Calculated properties

Sb substituting for Te in W2Se3Te (space group Pmm2) (1 in 4) was studied in HSE06, where its theoretical widest gap in the density of states around E_F equals 0.888 eV and its theoretical ε(lowest unoccupied) − ε(highest occupied) equals 0.000 eV.

Within r2SCAN+rVV10, neutral Co_V in AuCo₂V₂ (space group #127) (30-atom cell, μ_i = μ_i(pure element)) (remark: doubtful: it includes the strain energy of another functional's geometry) is found to have an E_form of 0.5 eV.

Within HSE06+D3(BJ), Mo₃NbSe₆Te₂ (space group #1) is found to have an electronic density of states near the Fermi level (within about 0.4 eV) of 0.242 states/eV per atom.

Within HSE06, Al₃V₂ (space group #213) is found to have a theoretical band gap of 0.0 eV.

Within HSE06, the (1 0 0) Au₂Pd₅Sb surface (space group #139) (film thickness 10.2 Å) is found to have an electronic density of states near the Fermi level (within about 0.2 eV) of 0.322 states/eV per atom.

Within r2SCAN, AlCu₅P (space group #123) is found to have an electronic density of states near the Fermi level (within about 0.4 eV) of 0.292 states/eV per atom.

Within HSE06, FeMnGe (space group #62) is found to have a net magnetic moment μ of 1.9 μ_B/atom.

Br substituting for S in vysotskite (PdS) (space group P42/m) (1 in 16) was studied in optB86b-vdW (remark: doubtful: it includes the strain energy of another functional's geometry), where its substitution energy equals 0.7 eV.

Sn_Ta in Ta₂Ba₄O₉ (space group #176) (1-in-4 replacement) was studied in WC, where its cell spin magnetic moment equals 0.994 μ_B and its highest spin magnetic moment among all atomic sites equals 0.176 μ_B.

F substituting for O (next to 1 Ta) in Ta2VO6 (space group C2/m) (1 in 24) was studied in PBEsol+DMFT, where its largest screened d-shell local moment in the paramagnetic phase equals 2.968 μ_B and its largest instantaneous d-shell moment m_inst equals 3.036 μ_B.

Within PBEsol, Sn_P (site 2 of 4) in AlGa₆P₄As₃ (space group #44) (1-in-8 replacement) (remark: doubtful) is found to have a substitution energy of 1.7 eV.

A sheet of HgTeSe2 (space group C2/m) (1 layer) was studied in LDA (remark: doubtful: it includes the strain energy of another functional's geometry), where its heat of formation equals 0.1 eV per atom.

ordered In₀.₇₅Al₀.₂₅Sb (space group #5) was studied in TASK, where its theoretical widest gap in the density of states around E_F equals 0.834 eV and its theoretical ε(lowest unoccupied) − ε(highest occupied) equals 0.834 eV.

YRhGa (space group Pnma) was studied in r2SCAN, where its a-axis length equals 6.798 angstrom, its lattice parameter b equals 4.316 angstrom, its length of lattice vector c equals 7.701 angstrom, its crystal density equals 7.688 g/cm³, its mean nearest-neighbour distance equals 2.680 angstrom and its smallest interatomic separation equals 2.597 angstrom.

Within HISS, the (100) surface of Ta5Pt (space group C2/m) (9.6 Å film) is found to have a theoretical band gap of 0.0 eV.

the (1 0 0) Zn₂Ag₅Ba surface (space group #71) (film thickness 10.4 Å) was studied in r2SCAN+rVV10, where its electronic density of states near the Fermi level (within about 0.2 eV) equals 0.393 states/eV per atom.

Within PBEsol, In5SbP2S3 (space group Pmm2) is found to have a heat of formation of -0.3 eV per atom.

NbTaYLaO₈ (space group #5) was studied in r2SCAN, where its average electron effective mass equals 3.14 m0.

Within PBEsol, neutral V_S in Nb₄B₂SnS (space group #187) (32-atom cell, μ_i = μ_i(pure element)) is found to have an E_form of 3.9 eV.

Cr_W in WMnN₂ (space group #194) (1-in-8 replacement) was studied in HSE03, where its highest spin magnetic moment among all atomic sites equals 3.990 μ_B.

Within HISS, a (010) film of Zr₂O (≈8 Å thick, Zr → Hf substitution at the outermost Zr sites) is found to have a theoretical band gap of 0.0 eV.

SrFe2O6 (space group P-31m) was studied in AM05, where its highest spin magnetic moment among all atomic sites equals 2.152 μ_B.

A (110) film of InP (≈10 Å thick, P → Sb substitution at the outermost P sites) was studied in HSE06, where its theoretical band gap equals 0.8 eV.

The (100) surface of CrSi (space group P4/nmm) (10.5 Å film) was studied in r2SCAN (remark: doubtful), where its mean nearest-neighbour distance equals 2.462 angstrom, its slab thickness between the outermost nuclei equals 9.332 angstrom and its smallest interatomic separation equals 2.425 angstrom.

GaMg₂PN₄ (space group #31) was studied in r2SCAN+D3(BJ)-ATM, where its static dielectric constant equals 9.

Within rev-vdW-DF2, the (1 1 1) PdRb₂F₆ surface (space group #225) (film thickness 19.8 Å) is found to have an electron affinity (EA) of 4.5 eV.

Within PBEsol, the (0 1 0) Ni₅Ru surface (space group #59) (film thickness 3.7 Å) is found to have a net magnetic moment μ of 0.4 μ_B/atom.

RbMnP (space group P4/nmm) was studied in LDA, where its electronic density of states near the Fermi level (within about 0.2 eV) equals 0.817 states/eV per atom, its spin polarisation of the electronic states near the Fermi level equals -50.86 % and its highest spin magnetic moment among all atomic sites equals 1.701 μ_B. Experiment gives it an ordered moment of 3.87 μB (powder, for Mn, 12.5 K, neutron diffraction).

Within r2SCAN, SrCaAg (space group C2/m) is found to have a heat of formation of -0.2 eV per atom.

Within PBEsol, Pt_Cu in AlCuCo (space group #156) (with 25% platinum) is found to have an a-axis length of 2.652 angstrom, a length of lattice vector c of 6.023 angstrom, an average of the 12 shortest interatomic distances from the doping site of 2.617 angstrom and a change in cell volume per atom of 2.428 %.

O_N (site 1 of 2) in TiY₅N₆ (space group #12) (1-in-18 replacement) was studied in r2SCAN, where its a-axis length equals 5.873 angstrom, its lattice parameter b equals 10.11 angstrom, its length of lattice vector c equals 5.860 angstrom, its average of the 6 shortest interatomic distances from the doping site equals 2.442 angstrom and its change in cell volume per atom equals 0.064 %.

Within HSE12, La2Pt8P (space group Cm) is found to have an electronic density of states near the Fermi level (within about 0.4 eV) of 0.326 states/eV per atom.